Simulation summary

double perovskite Rb2AgSbCl6 (biaxial ε_∥ = +2.4%, (111) plane) was studied in PET-MAD-S 1.6 (machine-learned potential), where its strain energy per atom equals 3.396 meV atom⁻¹ and its half-trace of the in-plane stress tensor (compression negative) equals 0.738 GPa. Within PET-MAD-S 1.6 (machine-learned potential), K2Na3I5 (I4/mmm, no. 139) is found to have a K_0 of 15 GPa. Within PET-OMat-S (machine-learned potential), MgPb2TeO6 (P4/mmm, no. 123) (P4/mmm configuration, 67% heteroatomic pairs) is found to have a ΔE vs. Fm-3m order of 108.9 meV atom⁻¹. SnO (Pmn21, no. 31) (biaxial ε_∥ = -1.2%, (010) plane) was studied in LDA, where its calculated band gap equals 1.15 eV. Experiment gives unstrained SnO (P4/nmm) a band gap of 0.7 eV (indirect, optical absorption). Ga4Al4P3As5 (Pm, no. 6) (uniaxial [010] strain of -0.8%) was studied in PBEsol, where its conduction-band effective mass equals 0.15 m_0. Ti2NbAlC2 (P3m1, no. 156) (external pressure of 6 GPa) was studied in PBE, where its DOS within ~0.4 eV of E_F equals 0.323 states/eV per atom. B2 RuAl (Pm-3m) was studied in LDA, where its crystallographic density D_x equals 8.232 g/cm^3, its average nearest-neighbour interatomic distance equals 2.560 angstrom, its lattice parameter a equals 2.956 angstrom and its minimum Ru–neighbor distance d_min equals 2.560 angstrom. In the lab, RuAl (Pm-3m) shows a density of 7.95 g/cm³ (B2) and a = 2.992 Å (diffraction). Within GFN1-xTB (tight binding), NbW2MoSe8 (P-6m2, no. 187) is found to have a K_0 of 52 GPa.